Q: What does vdW-DF-cx give for cerussite (lead carbonate) (Pnma)?
A: The length of lattice vector a is 6.049 angstrom, the unit-cell edge length b is 5.193 angstrom and the cell length c is 8.502 angstrom.
In the lab, PbCO3 (Pnma) shows a = 5.182, b = 8.495, c = 6.144 Å (aragonite type, single crystal, 300 K, Pmcn setting, single-crystal XRD, on the paper's own axes).

Q: What does PBE+D3 give for monoclinic Ba₂B₆O₉(OH)₄ (P2₁)?
A: The volume per atom is 10.0 Å³/atom.
When Ba2B6O9(OH)4 (P21) is measured, the volume is 9.86 Å³/atom (296 K, diffraction).

Q: What does vdW-DF3-opt2 give for rhombohedral AgAsSe₂ (R3̄m)?
A: The length of lattice vector a is 3.904 angstrom and the cell length c is 19.364 angstrom.
In experiments on AgAsSe2 (R-3m), a = 3.915, c = 20.376 Å (diffraction).

Q: What does r²SCAN give for Heusler Co₂VGa?
A: The formation energy is -0.32 eV per atom.
Measurements on it find a formation enthalpy of -113.6 kJ/mol (powder, 298 K, high-temperature direct synthesis calorimetry).

Q: What does r2SCANh give for chalcopyrite CuGaTe2 (I-42d)?
A: The C33 is 80.1 GPa, the C44 is 38.5 GPa and the C66 is 38.3 GPa.

Q: What does LC-ωPBE give for trigonal Cs₃Sb₂Br₉ (cesium antimony bromide) (P3̄m1) (lattice parameters and atomic positions from r2SCAN+rVV10)?
A: The calculated band-gap energy is 6.43 eV.
In experiments on Cs3Sb2Br9 (P-3m1), the optical gap is 2.66 eV (powder, exciton absorption peak).

Q: What does r2SCAN+D3 give for C15 LuFe₂?
A: The length of lattice vector a is 7.172 angstrom.
When LuFe2 (Fd-3m) is measured, a = 7.215 Å (MgCu2 type).

Q: What does r2SCAN+D3 give for alpha-silver gallium oxide?
A: The C33 is 463 GPa, the C44 is 12.5 GPa and the C66 is 85.4 GPa.

Task: estimate the r2SCAN+rVV10 result for CdI2-type magnesium iodide (P3̄m1).
Answer: length of lattice vector a 4.154 angstrom and cell length c 6.881 angstrom
Measurements on it find a = 4.15, c = 6.89 Å (CdI2 type (C6)).

Q: What does r2SCAN+rVV10 give for Ta₄AlC₃ MAX phase?
A: The bulk modulus K is 255 GPa.
As measured, Ta4AlC3 (P63/mmc) has a bulk modulus of 261 GPa (powder, anvil cell compression).

Task: estimate the HSEsol result for MgNb2O6 (Pbcn).
Answer: calculated Eg (direct) 5.30 eV
When it is measured, the optical gap is 4.2 eV (single crystal, 15 K, optical absorption edge).

Q: What does BLYP give for tetragonal Tl₄PbTe₃ (I4/mcm)?
A: The volume per atom is 38.2 Å³/atom.
Measurements on it find a volume of 31.96 Å³/atom (diffraction).